[AMSET (on r2SCAN's bands)] GeAsSe in No. 52: photodiode electron mobility μn = 95.5 cm² V⁻¹ s⁻¹, μp in the photodiode = 15.6 cm² V⁻¹ s⁻¹
[r2SCAN] Zr3GeO8 in P-43m: volumetric mass density = 6.06 g/cm³, E_compound − E_competing phases = -3 meV/atom, E_coh per atom = 6.91 eV atom⁻¹
[r2SCAN] LaSbO4 (lanthanum orthoantimonate) in No. 14, (1 0 0) surface: surface energy γ = 0.9 J m⁻²
[r2SCAN] TbNaSe2 in No. 166, carriers: electrons, per-atom: 0.05: r2SCAN superconducting transition temperature at a doping of 0.05 electrons per atom = 0.0 K, r2SCAN-based critical temperature for superconductivity in anisotropic theory under n-type doping of 0.05 electrons per atom = 0.0 K, e-ph coupling parameter for 0.05 excess electrons per atom using the r²SCAN functional = 0.18, logarithmic average phonon frequency ω_log at a doping of 0.05 electrons per atom in r2SCAN = 13.5 meV
[r2SCAN] Tl2PbZrS4 in C2/c, (20-1) surface: surface energy γ = 0.3 J m⁻²
[r2SCAN] PtCoSc4 in No. 97: formation energy = -0.6 eV atom⁻¹
[Boltzmann equation in r2SCAN] SnLa2O5 in No. 14: relative coherence contribution to the lattice thermal conductivity at room temperature (BTE, r2SCAN) = 17.79 %, κL anisotropy (max/min) at room temperature from the r²SCAN phonon BTE = 1.48, minimum principal component of κph(300 K) from the BTE at the r²SCAN level = 2.18 W m-1 K-1, mean ratio of phonon line width to phonon frequency at room temperature (DFT-BTE, r2SCAN) = 2.74 %, mean phonon thermal conductivity at room temperature calculated with the r2SCAN functional = 2.72 W m-1 K-1
[r2SCAN] Mg2NiZn3 in R-3m: volumetric mass density = 5.62 g/cm³, E_compound − E_competing phases = -39 meV/atom, E_coh per atom = 2.33 eV atom⁻¹, electronic DOS g(EF) = 0.29 per eV per atom
[r2SCAN] IrCa3O6 in No. 14: formation energy = -2.4 eV atom⁻¹
[r2SCAN] Pt3La2Ge in No. 25: calculated band gap = 0.0 eV
[HSE06] AgLaCa2F8 in No. 139: calculated minimum direct energy gap = 5.70 eV
[r2SCAN] GaFe8 in No. 139: ratio of the second-largest to the largest principal plasma energy = 0.91, solar absorptance of a flat surface = 37 %, light transmittance τv of a layer of thickness 200 nm under daylight illumination = 0.00 %, Q_LSP (−ε′/ε″) at 555 nm = 0.15, spectral reflectance at 555 nm = 56 %, absolute reflectance anisotropy between polarizations at 555 nm = 1 points
[r2SCAN+rVV10] SmAsTe in No. 62: average volume per atom = 26 Å³/atom; vs measured: volume = 25.89 Å³/atom (293 K, diffraction)
[r2SCAN] Ru2EuCP in No. 63: volumetric mass density = 8.78 g/cm³, E_compound − E_competing phases = -3 meV/atom, E_coh per atom = 5.78 eV atom⁻¹, electronic DOS g(EF) = 0.72 per eV per atom
[r2SCAN] MgScAlO4 in P2/m: average volume per atom = 11 Å³/atom
[r2SCAN, at 300 K with vibrations] W2TiSi6 in No. 139: r2SCAN volume at room temperature including vibrational effects = 13.70 Å³/atom